DFT results

Formula  Symmetry  Case  Functional  Remark  Result  measured
orthorhombic HfPdSb  Pnma  -  r2SCAN meta-GGA  -  unit-cell parameter a 6.641 Å; b-axis length 4.391 Å; c-axis length 7.954 Å  a = 6.754 Å (powder X-ray diffraction, on the paper's own axes)
(100)-oriented tetragonal SrScSb surface  P4/nmm  9.0-Å-thick slab  PET-OMat-S (machine-learned potential)  -  surface energy γ 0.64 J m⁻²  -
CaYPt4In2  P-6m2  (11-20) surface, 4.5 Å film  HSE12  doubtful: it includes the strain energy of another functional's geometry  surface energy γ 1.17 J m⁻²  -
V3Ga2N  P4132  C substituting for N, 1 in 4  HSE06 hybrid DFT  -  substitution energy E_sub 1.00 eV  -